Calculated properties

Crystal & Symmetry & Case & Theory & Remark & Result & measured \\
\hline
CsCl-type AgMg & - & - & DFT (LDA) & doubtful: it includes the strain energy of another functional's geometry & energy relative to the P3m1 structure -199.2 meV/atom & - \\
GaGeSbTe4 & - & sheet, in-plane εxx = εyy = +3.6% & DFT-PBE & doubtful & electron affinity 5.0 eV & - \\
tetragonal ordered In0.5Al0.5P & P-4m2, No. 115 & uniaxial strain ε = -1% along [001] & DFT-PBEsol & - & theoretical band gap 1.5 eV & In0.5Al0.5P (alloy, F-43m): smallest direct gap = 2.61 eV (film, 6e+17 carriers per cm³, p-type cladding layer in laser structure, photoreflectance) \\
tetragonal AuHf2 & I4/mmm, No. 139 & biaxially strained by +1.5% in the (001) plane, cell otherwise fixed & SCAN & - & density of states within about 0.2 eV of the Fermi level 0.367 states/eV per atom; mean Fermi velocity 4.917 10⁵ m/s & - \\
B2 RuTa & - & - & DFT-PBEsol & without LO-TO splitting & highest zone-center phonon 145 cm-1 & - \\
trigonal ReSe3TeTi & P3m1, No. 156 & pressurized to 6 GPa & r²SCAN+D3(BJ) & - & lattice constant a 3.412 Å; lattice constant c 12.15 Å; density 8.115 g/cm³; mean distance to the nearest neighbour 2.534 Å & - \\
tetragonal ordered Mg0.5Zn0.5O & P-4m2, No. 115 & biaxial ε∥ = -1.2%, (001) plane & optB88-vdW & - & theoretical band gap 2.1 eV & Mg0.5Zn0.5O (alloy, P63mc): band gap = 4.5 eV (film) \\
trigonal Al6N5P & P3m1, No. 156 & - & PET-OMat-S (machine-learned potential) & - & formation energy -1.2 eV/atom & - \\